Cs2Ga2Br3Cl3 (Fmm2), (110) surface, 15.0 Å film by LDA => ionization energy 5.58 eV
chalcopyrite BeSiN2 (I-42d), (110) surface, 8.6 Å film by PBE => ionization energy 6.18 eV
cubic BiNa3, (110) face, thickness t = 5.4 Å by HSE06 => ionization energy 3.13 eV
ordered Hf0.5Zr0.5S2 (P21/m), sheet, N = 2 layers by HSE06@PBE => ionization energy 6.89 eV
CSc2Se (R3m), (11-20) face, thickness t = 9.5 Å by PBE0 => ionization energy 4.45 eV
chalcopyrite MgSiN2 (I-42d), (110) surface, 6.5 Å film by AM05 => ionization energy 5.18 eV
AsKMg (P63mc), (11-20) face, thickness t = 6.7 Å by HSE06@PBE => ionization energy 4.19 eV
ordered Ge0.5Si0.5P (Cm), sheet, N = 3 layers by HSE06@PBE (remark: doubtful) => ionization energy 5.04 eV
ordered Sn0.5Ge0.5O2 (P-421m), (100) face, thickness t = 9.2 Å by HSE06@PBE => ionization energy 9.37 eV
beta-GaInO3, (100) face, thickness t = 6.5 Å by PBE => ionization energy 6.74 eV
chalcopyrite AlCuS2, (110) face, thickness t = 7.6 Å by PBE => ionization energy 5.53 eV
chalcopyrite CuInSe2 (I-42d), (110) surface, 8.2 Å film by WC => ionization energy 4.88 eV; vs expt.: CuInSe2 (I-42d): ionisation energy = 5.65 eV (single crystal, (011) face, photoelectron spectroscopy)
ordered CdS0.2Te0.8 (R3m), (11-20) face, thickness t = 4.6 Å by PBE => ionization energy 5.53 eV
AgBi2CoY2 (R3m), (11-20) face, thickness t = 4.6 Å by PBEsol => ionization energy 3.62 eV
AlF5Fe (Immm), (100) face, thickness t = 7.2 Å by PBEsol => ionization energy 4.44 eV
ordered Cd0.8Hg0.2Te (Imm2), (100) face, thickness t = 9.2 Å by PBE => ionization energy 5.17 eV